DFT results

| Compound | Symmetry | Case | lab value | Functional | Remark | Result |
|---|---|---|---|---|---|---|
| magnesium manganese(III) oxide | Fddd, no. 70 | Pt_Mn, 1 out of 8 | - | r2SCAN meta-GGA | - | lattice constant a 8.095 Å; lattice constant b 8.156 Å; lattice constant c 9.365 Å; mean distance from the doped site to its 4 nearest neighbours 2.041 Å; change in volume per atom 1.727 % |
| CaLa₂InO | P2/m, no. 10 | - | - | GGA-PBEsol | - | lattice constant a 4.847 Å; lattice constant b 5.013 Å; lattice constant c 5.013 Å |
| pyrite-type GeN₂ | - | F_N, 3.12% F-doped | - | HSE06 hybrid DFT | - | lattice constant a 4.673 Å; mean distance from the doped site to its nearest neighbour 2.041 Å; change in volume per atom 1.002 % |
| Mn₃Sb | - | slab model of the (111) surface, ≈9-Å-thick layer | - | GGA-PBEsol | - | lattice constant a 5.313 Å; mean distance to the nearest neighbour 2.564 Å; height between the outermost atoms 7.037 Å |
| Y2VO5 | C2/c | Cr substituting for V, 1 in 4 | - | HSE06 hybrid DFT | - | lattice constant a 15.03 Å; lattice constant b 6.841 Å; lattice constant c 10.32 Å; mean distance from the doped site to its 4 nearest neighbours 1.756 Å; change in volume per atom -0.081 % |
| CdSiPAs | I2₁2₁2₁, no. 24 | Ga_Si, 1 out of 10 | - | r2SCAN meta-GGA | - | lattice constant a 5.772 Å; lattice constant b 5.841 Å; lattice constant c 10.76 Å; mean distance from the doped site to its 4 nearest neighbours 2.395 Å; change in volume per atom 0.586 % |
| AgCu2SbSe4 | I-42m | - | - | r2SCAN meta-GGA | - | lattice constant a 5.848 Å; lattice constant c 11.30 Å |
| YRhBi₂ | C2/m, no. 12 | Ag_Rh, 1 out of 8 | - | r2SCAN meta-GGA | doubtful: the cells may differ in a second way, such as a distortion that only some of them made, so their differences needn't come from the stated change | lattice constant a 6.507 Å; lattice constant b 6.712 Å; lattice constant c 9.773 Å; mean distance from the doped site to its 12 nearest neighbours 3.130 Å; change in volume per atom 2.134 % |
| Co₇Ga | Fm3̄m, no. 225 | Al_Ga, 1 out of 4 | - | r2SCAN meta-GGA | - | lattice constant a 7.095 Å; mean distance from the doped site to its 12 nearest neighbours 2.507 Å; change in volume per atom -0.181 % |
| ordered CaMg₁.₅Zn₀.₅ | R3̄m, no. 166 | - | - | r2SCAN meta-GGA | - | lattice constant a 6.064 Å; lattice constant c 14.63 Å |
| MgZn2-type Mg₂Eu | - | - | a = 6.4, c = 10.35 Å (diffraction) | GGA-PBEsol | - | lattice constant a 6.220 Å; lattice constant c 9.996 Å; density 3.978 g/cm³; mean distance to the nearest neighbour 3.246 Å; shortest distance between two atoms 3.073 Å |
| Mo3VSe7Te | P3m1 | Sb substituting for Se (site 4 of 7), 1 in 21 | - | r2SCAN+D3(BJ) | - | lattice constant a 3.340 Å; lattice constant c 26.23 Å; mean distance from the doped site to its 3 nearest neighbours 2.765 Å; change in volume per atom 0.637 % |
| RbSbS₂ | P1̄, no. 2 | - | a = 6.473, b = 6.473 Å (experimental cell quoted from the ICSD, on the paper's own axes) | HSE06 hybrid DFT | - | lattice constant a 6.661 Å; lattice constant b 6.669 Å; lattice constant c 12.08 Å |
| ZnSnPSb | I212121 | Pb substituting for Sn, 1 in 8 | - | r2SCAN meta-GGA | - | lattice constant a 5.970 Å; lattice constant b 5.999 Å; lattice constant c 12.06 Å; mean distance from the doped site to its 4 nearest neighbours 2.763 Å; change in volume per atom 0.633 % |
| ordered Ga₀.₂₅Al₀.₇₅P₀.₅Sb₀.₅ | Cm, no. 8 | Ge_P (next to 2 Al and 2 Ga), 1 out of 12 | - | r2SCAN meta-GGA | - | lattice constant a 13.65 Å; lattice constant b 4.074 Å; lattice constant c 7.190 Å; mean distance from the doped site to its 4 nearest neighbours 2.436 Å; change in volume per atom 0.456 % |
| reidite (zirconium(IV) silicate) | - | Au_Zr, 1 out of 8 | - | r2SCAN meta-GGA | - | lattice constant a 4.732 Å; lattice constant c 10.67 Å; mean distance from the doped site to its 8 nearest neighbours 2.303 Å; change in volume per atom 1.032 % |
| Ti₈C₄O₃ | C2/m, no. 12 | Si_C (site 3 of 3), 1 out of 8 | - | r2SCAN meta-GGA | - | lattice constant a 8.695 Å; lattice constant b 8.746 Å; lattice constant c 6.137 Å; mean distance from the doped site to its 6 nearest neighbours 2.327 Å; change in volume per atom 4.800 % |
| ZrSn3Se8 | P2/m | - | - | r2SCAN+D3(BJ) | - | lattice constant a 6.247 Å; lattice constant b 7.646 Å; lattice constant c 6.627 Å |
| In3Al3P2Sb4 | P1 | - | - | r2SCAN meta-GGA | - | lattice constant a 4.315 Å; lattice constant b 7.503 Å; lattice constant c 11.51 Å |
| GeSe | P3m1 | - | GeSe (orthorhombic, Pnma): density 5.56 g/cm³ | r2SCAN+rVV10 | - | lattice constant a 3.656 Å; lattice constant c 4.547 Å; density 4.781 g/cm³; mean distance to the nearest neighbour 2.549 Å; mean distance from Se to its 3 nearest neighbours 2.549 Å |
| BeZnS₂ | P4̄m2, no. 115 | P_S, 1 out of 16 | - | r2SCAN meta-GGA | - | lattice constant a 3.597 Å; lattice constant c 5.237 Å; mean distance from the doped site to its 4 nearest neighbours 2.247 Å; change in volume per atom 0.281 % |
| monoclinic lanthanum orthovanadate | - | P_V, 25% P-doped | - | HSE06 hybrid DFT | - | lattice constant a 6.661 Å; lattice constant b 7.242 Å; lattice constant c 8.362 Å; mean distance from the doped site to its 4 nearest neighbours 1.543 Å; change in volume per atom -1.739 % |
| WAl₁₂ | Im3̄, no. 204 | Na_Al, 1 out of 24 | - | r2SCAN meta-GGA | - | lattice constant a 7.598 Å; mean distance from the doped site to its 11 nearest neighbours 2.928 Å; change in volume per atom 2.380 % |
| Ag2ZnSnS4 | I-42m | Fe substituting for Sn, 1 in 4 | - | r2SCAN meta-GGA | - | lattice constant a 5.440 Å; lattice constant c 12.11 Å; mean distance from the doped site to its 4 nearest neighbours 2.265 Å; change in volume per atom -2.272 % |